Measurements on unstrained Ta3N5 (Cmcm) find a volume of 12.73 Å³/atom (diffraction).
Task: estimate the DFT (PBEsol) result for tantalum(V) nitride (#44) (-1.5% biaxial strain in the (001) plane).
Answer: V/N 11 Å³ per atom

In experiments on unstrained TiFe2Sn (Fm-3m), the volume is 14.01 Å³/atom (diffraction).
Task: estimate the r2SCAN meta-GGA result for L21 TiFe2Sn (-1.6% biaxial strain in the (001) plane).
Answer: V/N 13 Å³ per atom

Task: estimate the revTPSS result for Cd4Te3Se (#215) (on the lattice of Hg4Te3Se).
Answer: hole effective mass (harmonic mean over directions) 0.169 m_0

As measured, CdSe (P63mc) has a bulk modulus of 55 GPa.
Q: What does DFT (PBEsol) give for zinc-blende cadmium selenide (#216)?
A: The bulk modulus B is 52 GPa.